Calculated properties

Ti3V5Co8Cu3Si8 (Pmm2), (140) surface, no spin / DFT-r2SCAN (remark: may be polar) / surface formation energy 2.6 J/m²
rock salt quicklime (Fm-3m) / a search for surface states (r2SCAN) / calculated energy depth to which empty surface states extend into the bandgap 0.57 eV / calculated extent of occupied surface states into the band gap 0.13 eV / calculated combined extension of occupied and unoccupied surface states into the gap 0.70 eV
CrB-type nickel monoboride(010), nonmagnetic calculation / RPBE / workfunction 4.8 eV
Y2ScIrS6 (P21/c) / DFT-HSE06 / calculated E_g 1.8 eV
LaNb3O6 (P6322) / DFT-r2SCAN / incompressibility 164 GPa
ReN2H (P63mc) / r2SCAN+rVV10 / volume per atom 9 A^3/atom
antifluorite magnesium germanide / DFT-r2SCAN / modulus of elasticity in shear 50 GPa / modulus of elasticity in tension 115 GPa; vs lab value: shear modulus = 46.9 GPa (single crystal, isotropic average of measured single-crystal elastic constants)
Ba2Bi2O5 (P21/c) / DD-RSH-CAM with spin-orbit coupling / calculated difference between the lowest direct and fundamental band gaps (E_dir − E_g) in DD-RSH-CAM 0.04 eV
Ga2HfSe2S2 (P-3m1) / DFT-r2SCAN / formation energy from the elements -1.2 eV/atom
TaPd12 (Im-3), (321) surface / DFT-r2SCAN / workfunction 4.7 eV
NaAg3O4 (Pm-3n) / DFT-HSE06 / crystallographic density D_x 6.74 g/cc / formation energy ΔE_cp relative to the most competing phases 142 meV/atom
orthorhombic sodium tantalum oxide (Pnma) / derived from the study of a defect (r2SCAN, against HSE06's band edges), and from the study of self-trapping (r2SCAN, with the carrier's self-interaction removed) / hole-to-proton replacement energy -1.49 eV
Au7Zn (I4/mmm) / DFT-r2SCAN / crystallographic density D_x 17.52 g/cc / formation energy ΔE_cp relative to the most competing phases 8 meV/atom / cohesive energy (E_coh) 3.25 eV/atom / DOS(E_F) 0.27 per eV per atom
Cs3Li2CuTe3 (Cmme) / r2SCAN+rVV10 / formation energy from the elements -1.0 eV/atom
BaIrSn (P4/nmm) / r2SCAN+rVV10 / incompressibility 43 GPa
Pr8CoV3O16(AsO4)4 (I-42m) / DFT-r2SCAN (remark: 4f moments left out) / net magnetic moment μ 0.1 μB per atom
Ni2RhO4 (Imma) / DFT-r2SCAN / volume per atom 10 A^3/atom
In2Si2O7 (C2/m) / r2SCAN+rVV10 / formation energy from the elements -2.6 eV/atom
SrLa2IrO6(011) (P21/c) / DFT-r2SCAN / surface formation energy 1.1 J/m²
CsCl-type ruthenium monosilicide / DFT-PBEsol / incompressibility 278 GPa
NiCd (Cmcm) / DFT-r2SCAN / formation energy from the elements 0.1 eV/atom
Ba3TiO5 (P4/ncc) / DFT-HSE06 / calculated min. direct gap 4.53 eV / calculated electronic band gap E_g with SOC included 4.52 eV / crystallographic density D_x 5.49 g/cc / formation energy ΔE_cp relative to the most competing phases -5 meV/atom
Cu2ZrSiS5 (C2) / DFT-r2SCAN / crystallographic density D_x 3.63 g/cc / formation energy ΔE_cp relative to the most competing phases 113 meV/atom / cohesive energy (E_coh) 4.50 eV/atom
PtTi5O12 (P21212) / DFT-r2SCAN / volume per atom 10 A^3/atom